Ca3Al2P4 [C2/c] was studied in GGA-PBEsol, where its arithmetic mean of the Voigt and Reuss shear moduli equals 37.24 GPa, its polycrystalline Young's modulus (Hill) equals 92.84 GPa, its Poisson's ratio (Voigt–Reuss–Hill average) equals 0.246, its vL (polycrystal) equals 6.615 km/s and its transverse sound velocity vt of the polycrystalline aggregate equals 3.837 km/s.
Within MACE-MPA-0+D3(BJ) (machine-learned potential), La₂AsN [Imma] is found to have a formation enthalpy of -1.29 eV atom⁻¹.
Nd2FeCoO6 [P4/mmm] (at 5 GPa) was studied in GGA-PBEsol (remark: doubtful: the cells may be in different spin or electronic states, so their differences needn't come from the stated change), where its electronic DOS in a window of about ±0.2 eV centered on the Fermi energy equals 1.996 states/eV per atom and its spin polarization near EF equals 57.75 %.
Within r²SCAN, Y₂HfN₂S₂ [I4/mmm] is found to have a conduction-band effective mass of 0.27 m0.
Within GGA-PBEsol, BaBiCuS₃ [Cmcm] is found to have a V/N of 23.1 Å^3/atom.
Within r²SCAN, Zr₄Pd₅In [P4/mmm] (uniaxial strain ∥ [110]: +1%) is found to have a mean transverse strain ε_trans of -0.406 %.
Within GW (G₀W₀@PBEsol), WSe₂ [P6̄m2] (at 8 gigapascals) is found to have a calculated band gap Eg of 1.33 eV. As measured, WSe2 (P-6m2) has an optical gap of 1.66 eV (film, 1 layer, 300 K, micro-photoluminescence).
BaMgAsH [P4/nmm] was studied in GGA-PBEsol (remark: without LO-TO splitting), where its highest-frequency Γ mode without LO–TO splitting equals 807 cm^-1.
Within PBEsol+DMFT, Fe₃CoSi₄ [R3] is found to have a largest screened d-shell local moment in the paramagnetic phase of 0.388 μB, a largest instantaneous d-shell magnetic moment of 1.635 μB and a ratio of the quasiparticle effective mass to the band mass of 1.547.
NaAlS₂ [R3̄m] was studied in v2-sregTM (remark: doubtful), where its directional harmonic mean hole mass ⟨1/mh*⟩⁻¹ equals 0.811 m0.
Ti₂P [Pnma] was studied in rev-vdW-DF2, where its electronic DOS in a window of about ±0.4 eV centered on the Fermi energy equals 0.799 states/eV per atom.
Within HSE06+D3(BJ), NbPtS₄ [P2/m] is found to have a V/N of 18.4 Å^3/atom.